Simulation summary

When cubic perovskite caesium copper trichloride is calculated with r2SCAN+rVV10, the mean atomic volume is 23.4 Å³/atom. Experimentally, CsCuCl3 (P6122) has a volume of 26.94 Å³/atom (diffraction).

When Mg2BaN2 [P-3m1] is calculated with r2SCAN meta-GGA, the magnetic moment is 0.00 μB per atom.

We ran r2SCAN+rVV10 on BiLaK2Se4 [P2/m] and found that its D_calc is 4.98 g cm⁻³, its decomposition energy (negative if stable) is 3 meV/atom and its cohesion energy is 3.94 eV per atom.

When silver bismuth ditelluride (AgBiTe2) [R-3m] is calculated with r2SCAN+D4, the mean atomic volume is 29.2 Å³/atom. In the lab, AgBiTe2 (P-3m1) shows a volume of 29.89 Å³/atom (diffraction).